compound & symmetry & case & method & result & experiment \\
\hline
hexagonal TiB$_{2}$ & - & - & PBEsol+SOC & near-Fermi-level density of states (DOS, window half-width ≈ 0.2 eV) 0.125 states/eV per atom & - \\
PdAg$_{2}$Sn & #225 & - & LAK & near-Fermi-level density of states (DOS, window half-width ≈ 0.2 eV) 0.346 states/eV per atom; average Fermi velocity 9.514 10⁵ m/s & - \\
face-centered cubic Ti & - & under an applied pressure of 8 GPa & PBEsol & near-Fermi-level density of states (DOS, window half-width ≈ 0.2 eV) 1.524 states/eV per atom; average Fermi velocity 3.859 10⁵ m/s; Drude plasma energy ħω_p averaged over directions 6.474 eV; (ρλ)_avg over directions 4.921 10⁻¹⁶ Ω m² & Ti (P63/mmc) at ambient pressure: plasma energy 2.52 eV (Drude fit by eye to infrared optical constants) \\
Ta2TiC3 & P-3m1 & - & r²SCAN & near-Fermi-level density of states (DOS, window half-width ≈ 0.2 eV) 0.306 states/eV per atom & - \\
rock-salt ScN & Fm-3m & -3.6% biaxial strain in the (001) plane & AM05 & near-Fermi-level density of states (DOS, window half-width ≈ 0.2 eV) 0.039 states/eV per atom; elastic strain energy 50.16 meV per atom; average in-plane normal stress (+ tensile, − compressive) -21.53 GPa & - \\
ZrMo & Pm-3m & - & optB88-vdW & near-Fermi-level density of states (DOS, window half-width ≈ 0.2 eV) 1.734 states/eV per atom; average Fermi velocity 4.468 10⁵ m/s; Drude plasma energy ħω_p averaged over directions 8.383 eV; (ρλ)_avg over directions 4.010 10⁻¹⁶ Ω m² & - \\
AlRu & #194 & - & vdW-DF-cx & near-Fermi-level density of states (DOS, window half-width ≈ 0.2 eV) 0.568 states/eV per atom; average Fermi velocity 5.637 10⁵ m/s & - \\
body-centered cubic K & - & +1% strain applied along the [110] axis & PBEsol & near-Fermi-level density of states (DOS, window half-width ≈ 0.2 eV) 0.731 states/eV per atom; average Fermi velocity 8.375 10⁵ m/s; Drude plasma energy ħω_p averaged over directions 4.236 eV; (ρλ)_avg over directions 21.71 10⁻¹⁶ Ω m²; elastic strain energy -0.488 meV per atom; axial stress under uniaxial loading (tensile positive) -0.045 GPa & unstrained K (Im-3m): plasma energy 3.94 eV (from optical plasma edge, core polarisation neglected) \\
TaAlN$_{2}$ & #156 & - & PBEsol & near-Fermi-level density of states (DOS, window half-width ≈ 0.2 eV) 0.496 states/eV per atom; average Fermi velocity 3.157 10⁵ m/s; Voigt–Reuss–Hill shear modulus 73.45 GPa; isotropic Young's modulus in the Voigt–Reuss–Hill (VRH) scheme 197.8 GPa; second-order elastic constant C$_{11}$ 322.5 GPa; second-order elastic constant C$_{12}$ 120.9 GPa & - \\
TaN & #189 & under an applied pressure of 6 GPa & r²SCAN & near-Fermi-level density of states (DOS, window half-width ≈ 0.2 eV) 0.083 states/eV per atom; Drude plasma energy ħω_p averaged over directions 3.284 eV; in-plane Drude plasma frequency 3.299 eV; c-axis Drude plasma frequency 3.253 eV; (ρλ)_avg over directions 35.88 10⁻¹⁶ Ω m²; ab-plane ρ × λ 34.53 10⁻¹⁶ Ω m² & - \\
rock-salt CdTe & #225 & - & PBEsol & near-Fermi-level density of states (DOS, window half-width ≈ 0.2 eV) 0.444 states/eV per atom; average Fermi velocity 5.995 10⁵ m/s; Voigt–Reuss–Hill shear modulus 22.34 GPa; isotropic Young's modulus in the Voigt–Reuss–Hill (VRH) scheme 59.22 GPa; Poisson's ratio (Hill) 0.326; v$_{L}$ (polycrystal) 3.426 km/s & CdTe (F-43m): shear modulus 14.2 GPa, Young's modulus 36.5 GPa, longitudinal speed of sound 3.08 km/s; CdTe (zincblende, F-43m): Poisson's ratio 0.41 \\
body-centered tetragonal In & - & - & WC & near-Fermi-level density of states (DOS, window half-width ≈ 0.2 eV) 0.448 states/eV per atom; average Fermi velocity 15.06 10⁵ m/s; Drude plasma energy ħω_p averaged over directions 10.69 eV; in-plane Drude plasma frequency 10.86 eV; c-axis Drude plasma frequency 10.35 eV; (ρλ)_avg over directions 6.966 10⁻¹⁶ Ω m² & plasma energy 10.9 eV (unrestricted Drude plus two-Lorentz fit) \\